How well do first-principles methods describe CaGaSiH (P3m1)?

Volume: experiment: 17.26 Å³/atom (diffraction) | calculated: GGA-PBE 17.31 Å³/atom; PET-OMat-S (machine-learned potential) 17.22 Å³/atom; PET-MAD-S 1.6 (machine-learned potential) 17.01 Å³/atom; r2SCAN+rVV10 16.83 Å³/atom; PBEsol+D3 16.28 Å³/atom; MACE-MPA-0 (machine-learned potential) 16.88 Å³/atom; DFT-LDA 15.88 Å³/atom; GGA-PBEsol 16.45 Å³/atom; PBE+D3 16.86 Å³/atom; PET-OMAD-S (machine-learned potential) 16.45 Å³/atom; r²SCAN 17.05 Å³/atom; TPSS 17 Å³/atom
Lattice constant c: experiment: 4.763 Å (diffraction) | calculated: GGA-PBE 4.78 Å; GGA-PBEsol 4.623 Å
Lattice constant a: experiment: 4.091 Å (diffraction) | calculated: GGA-PBE 4.115 Å; GGA-PBEsol 4.054 Å